Computed values

| crystal | symmetry | system | theory | volume [Å³ per atom] | experiment |
|---|---|---|---|---|---|
| ZnS | P63mc | at 5 GPa | GGA-PBEsol | 18.2 | ZnS (16-layer polytype, P63mc) at ambient pressure: volume 19.78 Å³/atom (diffraction) |
| Mo4Al3 | Fmmm | - | HSE | 15.1 | - |
| Ti2CN | C2/m | -1.5% uniaxial strain along [100] | GFN1-xTB (tight binding) | 9.5 | - |
| Pt3Ni3Cd2 | Pmmm, No. 47 | - | r²SCAN | 14.5 | - |
| LaNiGaSi | Cmcm, No. 63 | - | HSE | 18.8 | - |
| CsLaGe2O6 | P4/mmm, No. 123 | - | GGA-PBEsol | 11.9 | - |
| Th4N2Bi2SO | C222 | +1.5% biaxial strain in the (100) plane | SevenNet-l3i5 (machine-learned potential) | 23.7 | - |
| sudburyite (PdSb) | P63/mmc | - | GGA-PBEsol | 20.2 | volume 20.10 Å³/atom (diffraction) |
| MnAl6Ga2 | P-62m, No. 189 | - | r²SCAN | 15.4 | - |
| MgCdZn4Te6 | P3m1, No. 156 | - | HSE | 30.7 | - |
| HgBiP | R3m | - | LDA | 25.1 | - |
| TiCo4Pt | F-43m | - | SevenNet-l3i5 (machine-learned potential) | 12.4 | - |